Calculated properties

Within r²SCAN, monoclinic CsRbSn₂ [C2/c, monoclinic] is found to have a volume of 47 Å³ per atom.

trigonal BiBr₆Cs₂Tl [P3̄m1, trigonal] was studied in r²SCAN+rVV10, where its formation energy per atom equals -1.4 eV/atom.

monoclinic AuBr₄Rb [P2₁/c, monoclinic] was studied in HSE06+D3, where its volume equals 32 Å³ per atom. In experiments on it, the volume is 33.87 Å³/atom (diffraction).

orthorhombic Ag₂Se₄SrZr [I222, orthorhombic] was studied in HSEsol, where its net spin moment equals 0.0 μB per atom.

Within HSE, rhombohedral Bi₂KNa₅ [R3m, rhombohedral] is found to have a computed smallest direct gap of 0.14 eV.

hexagonal Be₃Fe [P6₃/mmc, hexagonal] was studied in GGA-PBE, where its formation energy per atom equals -0.2 eV/atom.

hexagonal BNi₄Yb [P6/mmm, hexagonal] was studied in r²SCAN, where its mass per unit volume equals 9.65 g/cc, its signed distance to the hull of all other phases (positive above) equals -28 meV per atom, its atomization energy per atom equals 4.86 eV/atom and its Fermi-level density of states equals 1.05 per eV per atom.

rhombohedral Cr₄F₂₄Si₃ [R3̄, rhombohedral] was studied in r²SCAN+U, where its volume equals 11 Å³ per atom.

Within r²SCAN+U, orthorhombic MnO₄V [Imma, orthorhombic] is found to have a formation energy per atom of -2.1 eV/atom.

Within r²SCAN+rVV10, orthorhombic CsHf₂LuO₆ [Immm, orthorhombic] is found to have a volume of 17 Å³ per atom.

Within GGA-PBE, rhombohedral GeMnTe₃ [R3̄, rhombohedral] is found to have a net spin moment of 0.7 μB per atom.

Within r²SCAN+rVV10, monoclinic N₃PSi [Cc, monoclinic] is found to have a net spin moment of 0.0 μB per atom.

trigonal B₃NbS₂Ta₂ [P3m1, trigonal] was studied in r²SCAN+rVV10, where its formation energy per atom equals -0.9 eV/atom.

Within r²SCAN, Na3MgNbO5 [C2/m] is found to have a volume of 11 Å³ per atom.

tetragonal B₂MgNi₂ [I4/mmm, tetragonal] was studied in r²SCAN, where its volume equals 10 Å³ per atom.

Within r²SCAN+U, orthorhombic CrFe₂O₄ [Imma, orthorhombic] is found to have a mass per unit volume of 5.10 g/cc and a signed distance to the hull of all other phases (positive above) of 12 meV per atom.